| formula | symmetry | case | functional | remark | result | measured |
|---|---|---|---|---|---|---|
| Ag3BiS4 | I-42m | - | BEEF-vdW | - | near-Fermi-level density of states (DOS, window half-width ≈ 0.2 eV) 0.557 states/eV per atom | - |
| ScTiAg | P4/nmm | - | DFT (PBEsol) | - | near-Fermi-level density of states (DOS, window half-width ≈ 0.2 eV) 1.031 states/eV per atom; G_Hill 38.54 GPa; E_VRH 101.8 GPa; elastic modulus C11 139.6 GPa; elastic modulus C12 51.60 GPa; elastic modulus C13 86.52 GPa | - |
| TaMoCN | Pmn21 | - | DFT (PBEsol) | - | near-Fermi-level density of states (DOS, window half-width ≈ 0.2 eV) 0.408 states/eV per atom; G_Hill 196.0 GPa; E_VRH 497.6 GPa; Poisson's ratio (Voigt–Reuss–Hill average) 0.269; longitudinal sound velocity v_l (polycrystalline) 7.116 km/s; shear sound speed (polycrystalline) 3.999 km/s | - |
| ZrMoSi2 | P21/m | on the lattice of ZrTiSi2 | HSE06 hybrid DFT | - | near-Fermi-level density of states (DOS, window half-width ≈ 0.2 eV) 0.520 states/eV per atom | - |
| BaAuIn5 | P4/mmm | - | SG4 | - | near-Fermi-level density of states (DOS, window half-width ≈ 0.2 eV) 0.438 states/eV per atom | - |
| Al2BiAsTe4 | P2/m | - | DFT (PBEsol) | - | near-Fermi-level density of states (DOS, window half-width ≈ 0.2 eV) 0.469 states/eV per atom | - |
| FeNiCu2 | I-4m2 | - | r²SCAN+SOC | - | near-Fermi-level density of states (DOS, window half-width ≈ 0.2 eV) 0.636 states/eV per atom; largest local spin magnetic moment μ_spin 3.163 μB; magnitude of the largest atomic orbital magnetic moment 0.054 μB | - |
| Y3Ir2Au | P4/mmm | - | TM | - | near-Fermi-level density of states (DOS, window half-width ≈ 0.2 eV) 0.518 states/eV per atom | - |
| Ag2Al | Fm-3m | - | DFT-LDA | - | near-Fermi-level density of states (DOS, window half-width ≈ 0.2 eV) 0.373 states/eV per atom; ⟨v_F⟩ 12.20 10⁵ m/s | - |
| Ga5N2P2Sb | R3m | - | HSEsol | doubtful | near-Fermi-level density of states (DOS, window half-width ≈ 0.2 eV) 0.130 states/eV per atom | - |
| Hf2RhNi | P4/mmm | - | r2SCAN meta-GGA | - | near-Fermi-level density of states (DOS, window half-width ≈ 0.2 eV) 0.897 states/eV per atom | - |
| In3IrAu2 | P4/mmm | on the lattice of Mg3IrAu2 | r²SCAN+D3(BJ)-ATM | - | near-Fermi-level density of states (DOS, window half-width ≈ 0.2 eV) 0.372 states/eV per atom | - |
| Mg2CdAu3Zn2 | Immm | - | rev-vdW-DF2 | - | near-Fermi-level density of states (DOS, window half-width ≈ 0.2 eV) 0.273 states/eV per atom | - |
| TiNb3C4 | Pm-3m | - | r2SCAN meta-GGA | - | near-Fermi-level density of states (DOS, window half-width ≈ 0.2 eV) 0.319 states/eV per atom | - |
| ZrCdCu | P-6m2 | - | MS-PBEl | - | near-Fermi-level density of states (DOS, window half-width ≈ 0.2 eV) 0.573 states/eV per atom; ⟨v_F⟩ 4.461 10⁵ m/s | - |
| Ni2C | I4/mcm | - | PBEsol+SOC | - | near-Fermi-level density of states (DOS, window half-width ≈ 0.2 eV) 0.410 states/eV per atom | - |
| PdNi2Ga | P4/mmm | - | DFT-LDA | - | near-Fermi-level density of states (DOS, window half-width ≈ 0.2 eV) 1.039 states/eV per atom; ⟨v_F⟩ 2.463 10⁵ m/s; degree of spin polarisation around E_F -23.50 %; largest local spin magnetic moment μ_spin 0.251 μB | - |
| δ-Pd2Al3 | P-3m1 | +2% biaxial strain in the (11-20) plane, other dimensions held | r2SCAN meta-GGA | - | near-Fermi-level density of states (DOS, window half-width ≈ 0.2 eV) 0.222 states/eV per atom; E_strained − E_unstrained 12.55 meV per atom; mean in-plane stress σ_∥ (positive = tensile) 6.040 GPa | - |
| HfZr2 | P6/mmm | - | DFT (PBEsol) | - | near-Fermi-level density of states (DOS, window half-width ≈ 0.2 eV) 0.764 states/eV per atom; ⟨v_F⟩ 3.761 10⁵ m/s; direction-averaged Drude plasma frequency 4.084 eV; bare in-plane plasma frequency ω_p,ab 3.955 eV; c-axis Drude plasma frequency 4.330 eV; orientation-averaged ρλ product 13.90 10⁻¹⁶ Ω m² | - |
| NiSi2 | Fm-3m | +1% biaxial strain in the (001) plane | r2SCAN meta-GGA | - | near-Fermi-level density of states (DOS, window half-width ≈ 0.2 eV) 0.273 states/eV per atom; ⟨v_F⟩ 6.646 10⁵ m/s; direction-averaged Drude plasma frequency 5.340 eV; bare in-plane plasma frequency ω_p,ab 5.389 eV; c-axis Drude plasma frequency 5.240 eV; orientation-averaged ρλ product 14.07 10⁻¹⁶ Ω m² | unstrained NiSi2 (Fm-3m): plasma energy 4.6 eV (Drude fit to optical constants); unstrained NiSi2 (Fm-3m): plasma energy 4.6 eV |
| TaW2Nb | Pm | on the lattice of TaW2Mo | r2SCAN meta-GGA | - | near-Fermi-level density of states (DOS, window half-width ≈ 0.2 eV) 0.680 states/eV per atom; ⟨v_F⟩ 6.017 10⁵ m/s; direction-averaged Drude plasma frequency 7.681 eV; orientation-averaged ρλ product 6.873 10⁻¹⁶ Ω m² | - |
| AgCuO2 | Pmmm | - | HSE06 hybrid DFT | - | near-Fermi-level density of states (DOS, window half-width ≈ 0.2 eV) 0.347 states/eV per atom; ⟨v_F⟩ 3.304 10⁵ m/s | - |
| AuGa5 | P-62m | - | DFT-LDA | - | near-Fermi-level density of states (DOS, window half-width ≈ 0.2 eV) 0.330 states/eV per atom | - |
| TaW3Ag2 | Cmmm | - | MGGAC | - | near-Fermi-level density of states (DOS, window half-width ≈ 0.2 eV) 0.603 states/eV per atom | - |
| SrPdNi | Imma | - | HSE06 hybrid DFT | - | near-Fermi-level density of states (DOS, window half-width ≈ 0.2 eV) 0.288 states/eV per atom | - |
| RuPt2 | P-3m1 | - | r2SCAN meta-GGA | - | near-Fermi-level density of states (DOS, window half-width ≈ 0.2 eV) 1.234 states/eV per atom; ⟨v_F⟩ 4.196 10⁵ m/s; G_Hill 111.5 GPa; E_VRH 296.4 GPa; elastic modulus C11 455.4 GPa; elastic modulus C12 228.9 GPa | - |
| Zr2NiAl | Pmm2 | - | optB86b-vdW | - | near-Fermi-level density of states (DOS, window half-width ≈ 0.2 eV) 1.028 states/eV per atom; ⟨v_F⟩ 1.926 10⁵ m/s | - |
| ScPo | P63/mmc | - | optB88-vdW | - | near-Fermi-level density of states (DOS, window half-width ≈ 0.2 eV) 0.967 states/eV per atom | - |
| TiPS | P4/nmm | on the lattice of ZrPS | DFT (PBEsol) | - | near-Fermi-level density of states (DOS, window half-width ≈ 0.2 eV) 0.527 states/eV per atom; direction-averaged Drude plasma frequency 3.860 eV; bare in-plane plasma frequency ω_p,ab 4.581 eV; c-axis Drude plasma frequency 1.650 eV; orientation-averaged ρλ product 15.32 10⁻¹⁶ Ω m²; bulk resistivity × MFP, basal plane 11.29 10⁻¹⁶ Ω m² | - |
| Sc2Te | I4/mmm | - | BEEF-vdW | - | near-Fermi-level density of states (DOS, window half-width ≈ 0.2 eV) 1.004 states/eV per atom; G_Hill 30.98 GPa; E_VRH 80.70 GPa; elastic modulus C11 97.61 GPa; elastic modulus C12 55.16 GPa; elastic modulus C13 46.92 GPa | - |
| HfNb2Mo | P4/mmm | - | rMS-RPBEl | - | near-Fermi-level density of states (DOS, window half-width ≈ 0.2 eV) 1.204 states/eV per atom; ⟨v_F⟩ 4.236 10⁵ m/s | - |
| WTiSi3C5 | P3m1 | - | r2SCAN meta-GGA | doubtful: the cell's symmetry or starting geometry may have kept it from a lower structure | near-Fermi-level density of states (DOS, window half-width ≈ 0.2 eV) 0.310 states/eV per atom | - |